tetragonal Be7Cd8SnGe16P32 (I-4, No. 82) | r²SCANh | total magnetic moment per atom: 0.0 μ_B/atom
monoclinic Cu2CdSiSe3S (Cm, No. 8) | an optimally tuned hybrid (PBE-based, with a spin-orbit correction) | computed Eg,dir − Eg,fund (OT hybrid functional): 0.00 eV
trigonal Zr6N (zirconium nitride) (P-3m1, No. 164), (11-20) slab | DFT-r2SCAN | WF: 3.1 eV
BaCu3Al2 (Cmmm) | DFT-r2SCAN | mass density: 5.72 g/cm^3 | signed distance to the hull of all other phases (positive above): 131 meV atom⁻¹ | cohesive energy of the solid: 3.61 eV/atom | density of states at the Fermi level: 0.45 per eV per atom
tetragonal TaCd8Zn7Si16P32 (I-4, No. 82) | DFT-r2SCAN | formation energy per atom: -0.3 eV/atom
wurtzite beryllium oxide (P63mc, No. 186), interstitial H | r²SCAN, against HSE06's band edges | donor ionization energy: 4.25 eV | depth ΔE of the deepest defect level from the closer of Ec and Ev: 4.25 eV | acceptor ionisation energy (EA − EV): 5.33 eV | formation energy of H_i⁺ at the VBM: -0.80 eV
tetragonal Zn2GaPN4 (103) (I-4, No. 82) | DFT-r2SCAN (remark: may be polar) | E_surf: 2.4 J/m^2
orthorhombic Zr2CuGe4 (zirconium copper germanide) (Cmcm, No. 63), (041) slab | DFT-r2SCAN | WF: 4.8 eV
orthorhombic Ba2AsS3I (Pnma, No. 62), vacancy on the S sublattice | the study of a defect in DD-RSH-CAM (with r²SCAN+rVV10's lattice and size correction) | depth of the deepest CTL from the closest band edge (DD-RSH-CAM functional): 1.98 eV | EC − ED of the anion vacancy (DD-RSH-CAM): 2.15 eV
orthorhombic GaAl2N3 (gallium aluminum nitride) (Cmc21, No. 36) | DFT-HSE06 | computed minimum vertical gap between the valence and conduction bands: 4.78 eV [experimental value: GaAl2N3 (alloy, P63mc): band gap = 4.87 eV (film, optical transmittance and reflectance)]
TmRuSn2 (Cmcm) | DFT-r2SCAN (remark: 4f levels left out) | computed Eg: 0.0 eV
orthorhombic CsLuCdTe3 (cesium lutetium cadmium telluride) (Cmcm, No. 63) | DFT-r2SCAN | total magnetic moment per atom: 0.0 μ_B/atom
BaY2Se4 (Pnma) | DD-RSH-CAM with spin-orbit coupling | computed Eg: 2.5 eV
orthorhombic La2Ga4O9 (lanthanum gallium oxide) (Pbam, No. 55) | DFT-r2SCAN | modulus of rigidity: 54 GPa | Young's modulus of elasticity: 141 GPa
CuHg2BS4 (I-4) | r²SCAN+rVV10 | cell volume per atom: 19 A^3/atom
tetragonal ScAsSe (P4/nmm, No. 129) | DFT-r2SCAN | mass density: 5.62 g/cm^3 | signed distance to the hull of all other phases (positive above): 59 meV atom⁻¹ | cohesive energy of the solid: 4.52 eV/atom | density of states at the Fermi level: 0.12 per eV per atom
TiRh4In3 (Im-3m) | DFT-r2SCAN | average formation energy E_f for a vacancy set: 0.79 eV
triclinic NiGaO3 (nickel gallium oxide) (P-1, No. 2) | r²SCAN+U (remark: the magnetic order is undecided) | largest local moment: 1.03 Bohr magnetons | magnetisation μ0M: 0.00 T | energetic preference for ferromagnetism over the lowest-lying alternative ordering: -3 meV per magnetic atom
triclinic WTe4O5F20 (P-1, No. 2) | r²SCAN+rVV10 | modulus of rigidity: 8 GPa | Young's modulus of elasticity: 20 GPa
monoclinic Ca4GeN4 (P21/c, No. 14) | G0W0 with spin-orbit coupling | computed Eg: 2.7 eV
trigonal intermetallic LiY3Zn2 (01-13) (P-3m1, No. 164) | DFT-r2SCAN | WF: 3.2 eV
Li4CoSbO6 (C2), (10-1) surface | r²SCAN+U | adsorption energy E_ads of H2O on a surface metal or metalloid cation: -0.61 eV | adsorption energy E_ads of NH3 on a surface metal or metalloid cation: -0.81 eV | cation-site adsorption energy of H2O relative to that of NH3: 0.20 eV
CaV2O6 (C2/m) | DFT-r2SCAN | formation energy of a surface O vacancy: 3.51 eV
trigonal calcium nitride (P-3m1, No. 164) | TASK | computed Eg: 2.9 eV [experimental value: Ca3N2 (α, anti-bixbyite, Ia-3): band gap = 1.55 eV]